Computed values

r²SCAN+D3(BJ) gives C₆H₁₀N₂O₄ (Ibam) a lattice constant a of 8.260 Å, a lattice constant b of 12.23 Å, a density of 1.692 g/cm³, a mean distance to the nearest neighbour of 1.126 Å, a shortest distance from H to its first shell of neighbours of 1.033 Å and a longest distance from H to its first shell of neighbours of 1.083 Å. Experiment gives C6H10N2O4 (Ibam) a = 8.251, b = 12.409, c = 7.026 Å (293 K, diffraction, on the paper's own axes). N12 predicts that InGaAsSb (Pmmn) has a volume of 21.8 Å³/atom. GGA-PBEsol gives GaAl3As4 (R3m) (-3% biaxial strain in the (0001) plane) a lattice constant a of 3.894 Å, a lattice constant c of 39.97 Å, a density of 4.274 g/cm³, a mean distance to the nearest neighbour of 2.414 Å, a shortest distance from Ga to its first shell of neighbours of 2.412 Å and a longest distance from Ga to its first shell of neighbours of 2.442 Å. GGA-PBEsol predicts that Ce₃Co₂Zn₂ (C2/m) (same cell size and shape as La₃Co₂Zn₂) (remark: doubtful) has a density of states within about 0.2 eV of the Fermi level of 2.203 states/eV per atom. r²SCAN+D3(BJ) gives C₆H₈O₄ (P1) ((010) in-plane biaxial strain of +2.4%) a calculated smallest direct gap of 3.848 eV. MACE-MPA-0 (machine-learned potential) gives CsGeSbI₆ (P312) a formation energy of -0.79 eV/atom. GGA-PBEsol predicts that Ag3In (I4/mmm) has a calculated band gap of 0.00 eV. HSE06+D3(BJ) predicts that C₂₆H₁₂Te₈ (P-1) has a calculated smallest direct gap of 1.891 eV. r²SCAN gives RbAuC₂ (P4₂/mmc) a formation energy of 0.08 eV/atom. r²SCAN gives Rb2VI5Br (I4mm) a volume of 39.6 Å³/atom. r²SCAN+D3(BJ) predicts that neon (P6₃/mmc) has an electron effective mass of 0.76 m_e. Measurements on Ne (solid, Fm-3m) find an electron mass of 0.5 m_e (from Wannier series of methyl iodide impurity, impurity absorption spectra). r²SCAN+rVV10 gives CoNi₂Pt₃Al₆ (Pm) (same cell size and shape as CoNi₂Cu₃Al₆) a density of states within about 0.4 eV of the Fermi level of 0.337 states/eV per atom, a spin polarisation near the Fermi level of -8.08 % and a largest spin moment on one atom of 1.099 μB.